LAK gives the lithium iron oxide LiFeO₃ [R3̄] a highest spin moment of any atom of 2.608 μB.

r2SCAN meta-GGA gives the rubidium nickel fluoride Rb₂NiF₅ [P4/mmm] (FM state) a highest spin moment of any atom of 0.934 μB.

DFT (PBEsol) predicts that the Fe-Pd-Cu compound FePd₂Cu [I4/mmm] (UUDD spin arrangement) has a highest spin moment of any atom of 3.152 μB, an energy relative to the FM-initialized state of 87.12 meV per Fe atom and a DOS within ~0.4 eV of EF of 0.703 states/eV per atom.

HSE06+D3(BJ) predicts that Hf₂Se₄Te₂V [C2/m] has a highest spin moment of any atom of 1.833 μB.

DFT (PBEsol) gives KAgRuCl6 [P312] a highest spin moment of any atom of 1.191 μB.

DFT (PBEsol) gives the U-Au compound UAu₂ [Cmmm] (+2% equibiaxial strain in (001)) (remark: doubtful: the result may have an error that comes from the set-up or the analysis) a highest spin moment of any atom of 2.199 μB. As measured, unstrained UAu2 (P6/mmm) has an ordered moment of 1 μB (for U, 2 K, magnetometry and neutron diffraction).

PBEsol+SOC gives TlUF6 [R-3] a highest spin moment of any atom of 0.835 μB and a maximum absolute site-resolved orbital moment m_orb of 0.943 μB.

DFT (PBEsol) predicts that CrAs2 [Pnn2] (at 7.5 GPa) has a highest spin moment of any atom of 1.887 μB.

SCAN0 predicts that chromium thiochloride [P3m1] (at 4 GPa) has a highest spin moment of any atom of 3.084 μB.

DFT (PBEsol) gives C₂FeO₆Pb [R3̄m] a highest spin moment of any atom of 3.357 μB.

optB86b-vdW+U predicts that the sodium manganese chloride Na₂Mn₃Cl₈ [R3̄m] (120° magnetic order) has a highest spin moment of any atom of 4.602 μB and an energy difference ΔE with respect to the FM-initialised solution of -1.013 meV per Mn atom.

PBEsol+SOC predicts that KNiRhCl6 [P-31m] has a highest spin moment of any atom of 1.230 μB, a maximum absolute site-resolved orbital moment m_orb of 0.108 μB and a total energy with respect to the P312-ordered phase of 69.44 meV/atom.

HSE06 hybrid DFT predicts that Nd2CuO4 [I4/mmm] (remark: doubtful) has a highest spin moment of any atom of 2.822 μB. When Nd2CuO4 (I4/mmm) is measured, the ordered moment is 1.3 μB (for Nd, roughly, at 0.4 K, by neutron scattering, on a single crystal).

DFT (PBEsol) predicts that K2NiPbO4 [P2/m] has a highest spin moment of any atom of 1.547 μB.

rMS-RPBEl predicts that Sr2VO3 [C2/m] has a highest spin moment of any atom of 2.464 μB.

HSE06 hybrid DFT gives the ytterbium ruthenium oxide YbRuO₃ [Pnma] a highest spin moment of any atom of 0.974 μB.

r2SCAN meta-GGA gives copper dibromide [Pa3̄] (remark: doubtful) a highest spin moment of any atom of 0.445 μB. When CuBr2 (C2/m) is measured, the ordered moment is 0.39 μB (for Cu, 1.8 K, neutron powder diffraction).

r2SCAN meta-GGA predicts that the Y-Co-In compound Y₃Co₃In [Cmcm] (remark: doubtful: two programs disagree under PBEsol) has a highest spin moment of any atom of 1.363 μB.

PBEsol+SOC gives MnO₈Sc₂Te [Cmmm] (AFM stacking of FM (001) layers) a highest spin moment of any atom of 2.737 μB and a maximum absolute site-resolved orbital moment m_orb of 0.027 μB.

PBEsol+U predicts that vanadium monotelluride [Cmcm] ((001) in-plane biaxial strain of +2%, no out-of-plane cell relaxation) has a highest spin moment of any atom of 2.488 μB.

rMGGAC predicts that FeIO₆Rb [P312] (at 5 GPa) has a highest spin moment of any atom of 1.784 μB and a 50th-percentile optical transition energy of 6.035 eV.

HSE06 hybrid DFT predicts that nickel titanium trioxide [R32] ((0001) in-plane biaxial strain of -4.5%, no out-of-plane cell relaxation) (remark: not the ground state) has a highest spin moment of any atom of 1.662 μB. In experiments on unstrained NiTiO3 (trigonal, R-3), the ordered moment is 2.2 μB (for Ni, 4.2 K).

DFT-LDA gives the Co-Pt-Pd compound CoPt₂Pd [P4/mmm] (spin spiral, turn angle 90°) a highest spin moment of any atom of 1.564 μB.

r2SCAN meta-GGA predicts that CoIn₂O₆Si [R3] has a highest spin moment of any atom of 2.682 μB.